DFT results

rev-vdW-DF2 gives ordered W$_{0.5}$Mo$_{0.5}$Te$_2$ (space group Cm) a cell length a of 14.28 Å, a b of 3.542 Å, a cell length c of 6.135 Å, a volumetric mass density of 8.548 g/cm3, a mean nearest-neighbour (NN) spacing of 2.733 Å and a lattice parameter β (conventional cell) of 98.25 degrees.
PBEsol predicts that Ge$_2$Sb$_2$SeTe$_4$ (space group Cm) has a cell length a of 13.27 Å, a b of 5.950 Å, a cell length c of 9.340 Å, a volumetric mass density of 6.187 g/cm3, a mean nearest-neighbour (NN) spacing of 2.814 Å and a lattice parameter β (conventional cell) of 134.6 degrees.
r²SCAN+D3(BJ) gives HfZrSe2Te2 (space group P-3m1) (+3% biaxial strain in the (0001) plane) a cell length a of 3.980 Å, a cell length c of 12.77 Å, a volumetric mass density of 6.473 g/cm3, a mean nearest-neighbour (NN) spacing of 2.807 Å, a minimum first-shell distance around Te of 2.880 Å and a distance from Te to its farthest first-shell neighbor of 2.880 Å.
PBE gives orthorhombic perovskite barium titanium oxide a cell length a of 3.982 Å, a b of 5.808 Å, a cell length c of 5.859 Å, a volumetric mass density of 5.715 g/cm3, a mean nearest-neighbour (NN) spacing of 2.069 Å and a minimum first-shell distance around O of 1.849 Å. In experiments on BaTiO3 (Amm2), a = 3.99, b = 5.669, c = 5.682 Å (diffraction, on the paper's own axes). In experiments on BaTiO3 (P4mm), the density is 6 g/cm³ (300 K).
PBE predicts that MnFePtCo$_9$ (space group P3m1) (+2% biaxial strain in the (0001) plane) has a cell length a of 5.183 Å, a cell length c of 6.158 Å, a volumetric mass density of 9.693 g/cm3, a mean nearest-neighbour (NN) spacing of 2.514 Å, a minimum first-shell distance around Pt of 2.558 Å and a distance from Pt to its farthest first-shell neighbor of 2.592 Å.
PBE+D3(BJ) predicts that scandium(III) chloride (space group R$\bar{3}$) (+4.5% biaxial strain in the (0001) plane) has a cell length a of 6.637 Å, a volumetric mass density of 2.261 g/cm3, a mean nearest-neighbour (NN) spacing of 2.515 Å, a minimum first-shell distance around Sc of 2.515 Å and a distance from Sc to its farthest first-shell neighbor of 2.518 Å. Experiment gives unstrained ScCl3 (D0_5 type, R-3) a density of 2.39 g/cm³. Experiment gives unstrained ScCl3 (DO5, R-3) a = 6.39, c = 17.82 Å.
PBE+D3(BJ) predicts that trigonal elemental selenium (space group P3$_2$21) (+0.8% uniaxial strain along [11-20]) has a cell length a of 4.061 Å, a cell length c of 5.127 Å, a volumetric mass density of 5.344 g/cm3, a mean nearest-neighbour (NN) spacing of 2.443 Å, a minimum first-shell distance around Se of 2.443 Å and a distance from Se to its farthest first-shell neighbor of 2.445 Å. When unstrained Se (gray (metallic), hexagonal, P3121) is measured, the density is 4.81 g/cm³ (293 K). When unstrained Se (hexagonal A8, P3121) is measured, a = 4.366, c = 4.954 Å.
r2SCAN gives TiTaW$_6$ (space group Pmmm) (+1.6% biaxial strain in the (001) plane) a cell length a of 3.233 Å, a b of 6.452 Å, a cell length c of 6.307 Å, a volumetric mass density of 16.81 g/cm3, a mean nearest-neighbour (NN) spacing of 2.766 Å and a minimum first-shell distance around W of 2.756 Å.
PBEsol gives bismuth oxide fluoride (space group R$\bar{3}$m) a cell length a of 3.966 Å, a cell length c of 20.17 Å, a volumetric mass density of 8.848 g/cm3, a mean nearest-neighbour (NN) spacing of 2.330 Å, a minimum first-shell distance around Bi of 2.247 Å and a distance from Bi to its farthest first-shell neighbor of 2.794 Å. When BiOF (E0_1 type, P4/nmm) is measured, the density is 9.1 g/cm³.
r2SCAN predicts that defect chalcopyrite zinc gallium sulfide (space group I$\bar{4}$) (+2% biaxial strain in the (001) plane) has a cell length a of 5.413 Å, a cell length c of 10.18 Å, a volumetric mass density of 3.708 g/cm3, a mean nearest-neighbour (NN) spacing of 2.296 Å, a minimum first-shell distance around Ga of 2.284 Å and a distance from Ga to its farthest first-shell neighbor of 2.296 Å. Measurements on unstrained ZnGa2S4 (defect chalcopyrite, I-4) find a density of 3.8 g/cm³ (structure uncertain). Measurements on unstrained ZnGa2S4 (thiogallate, I-4) find a = 5.274, c = 10.44 Å.
PBEsol gives TiNi$_{15}$Al$_4$ (space group P4/mmm) (-0.75% biaxial strain in the (110) plane) a cell length a of 3.528 Å, a cell length c of 17.43 Å, a volumetric mass density of 7.933 g/cm3, a mean nearest-neighbour (NN) spacing of 2.472 Å, a minimum first-shell distance around Al of 2.465 Å and a distance from Al to its farthest first-shell neighbor of 2.511 Å.
PBE gives Ni3P (space group I-4) a cell length a of 8.958 Å, a cell length c of 4.381 Å, a volumetric mass density of 7.824 g/cm3 and a mean nearest-neighbour (NN) spacing of 2.234 Å. In experiments on it, a = 8.954, c = 4.386 Å (tI32) and the density is 7.66 g/cm³ (X-ray).
PBEsol predicts that LiLaMo$_2$O$_8$ (space group I$\bar{4}$) (at 4 GPa) has a cell length a of 5.197 Å, a cell length c of 11.05 Å, a volumetric mass density of 5.184 g/cm3, a mean nearest-neighbour (NN) spacing of 1.879 Å, a minimum first-shell distance around O of 1.774 Å and a distance from O to its farthest first-shell neighbor of 1.781 Å.
PBE+U gives YMn2SbO6 (space group R3) a cell length a of 5.502 Å and a cell length c of 14.67 Å.
rVV10 predicts that ferric bromide (space group R$\bar{3}$) (-2.4% biaxial strain in the (0001) plane) has a cell length a of 6.324 Å, a cell length c of 18.09 Å, a volumetric mass density of 4.699 g/cm3, a mean nearest-neighbour (NN) spacing of 2.484 Å, a minimum first-shell distance around Fe of 2.484 Å and a distance from Fe to its farthest first-shell neighbor of 2.633 Å. When unstrained FeBr3 (hexagonal, R-3) is measured, the density is 4.5 g/cm³. When unstrained FeBr3 (α-TiCl3 type, R-3) is measured, a = 6.42, c = 18.4 Å (X-ray diffraction).
PBE+D3(BJ) gives WMo$_2$VTe$_8$ (space group Pm) a cell length a of 6.319 Å, a b of 3.470 Å, a cell length c of 13.09 Å, a volumetric mass density of 8.396 g/cm3, a mean nearest-neighbour (NN) spacing of 2.714 Å and a lattice parameter β (conventional cell) of 94.00 degrees.
PBE gives PbCd2F6 (space group I4/mmm) (+1.5% biaxial strain in the (001) plane) a cell length a of 4.021 Å, a cell length c of 16.95 Å, a volumetric mass density of 6.615 g/cm3, a mean nearest-neighbour (NN) spacing of 2.430 Å, a minimum first-shell distance around Pb of 2.546 Å and a distance from Pb to its farthest first-shell neighbor of 2.546 Å.
PBEsol predicts that ordered In$_{0.5}$Sc$_{0.5}$N (space group Pna2$_1$) (+2.4% uniaxial strain along [100]) has a cell length a of 6.261 Å, a b of 6.996 Å, a cell length c of 5.412 Å, a volumetric mass density of 5.262 g/cm3, a mean nearest-neighbour (NN) spacing of 2.108 Å and a minimum first-shell distance around In of 2.161 Å.
PBE gives WGeSi (space group I4mm) (+0.5% biaxial strain in the (001) plane) a cell length a of 3.302 Å, a cell length c of 8.065 Å, a volumetric mass density of 10.75 g/cm3, a mean nearest-neighbour (NN) spacing of 2.647 Å, a minimum first-shell distance around W of 2.661 Å and a distance from W to its farthest first-shell neighbor of 2.756 Å.
PBE+D3(BJ) gives TaVSe$_5$ (space group Pm) a cell length a of 6.317 Å, a b of 3.760 Å, a cell length c of 7.579 Å, a volumetric mass density of 5.848 g/cm3, a mean nearest-neighbour (NN) spacing of 2.384 Å and a lattice parameter β (conventional cell) of 98.62 degrees.
PBE predicts that Fe$_6$CoPt (space group P4/mmm) (-3.6% uniaxial strain along [110]) has a cell length a of 4.062 Å, a cell length c of 5.923 Å, a volumetric mass density of 10.02 g/cm3, a mean nearest-neighbour (NN) spacing of 2.490 Å, a minimum first-shell distance around Co of 2.467 Å and a distance from Co to its farthest first-shell neighbor of 2.467 Å.
PBEsol predicts that a freestanding sheet of lead(II) selenide has a cell length a of 4.325 Å, a mean nearest-neighbour (NN) spacing of 2.795 Å, a thickness between the outermost atoms of 2.852 Å, a minimum first-shell distance around Se of 2.795 Å and a distance from Se to its farthest first-shell neighbor of 3.059 Å.
PBEsol gives HfCoIr2Si4 (space group Pm) (+3% biaxial strain in the (001) plane) a cell length a of 5.655 Å, a b of 3.782 Å, a cell length c of 5.562 Å, a volumetric mass density of 10.45 g/cm3, a mean nearest-neighbour (NN) spacing of 2.367 Å and a minimum first-shell distance around Co of 2.238 Å.
PBEsol predicts that CuAu-I-type PtMn (+0.5% biaxial strain in the (110) plane) (remark: not the ground state) has a cell length a of 2.864 Å, a cell length c of 3.538 Å, a volumetric mass density of 14.30 g/cm3, a mean nearest-neighbour (NN) spacing of 2.681 Å, a minimum first-shell distance around Mn of 2.681 Å and a distance from Mn to its farthest first-shell neighbor of 2.864 Å. As measured, unstrained PtMn (P4/mmm) has a = 2.726, c = 3.712 Å (diffraction).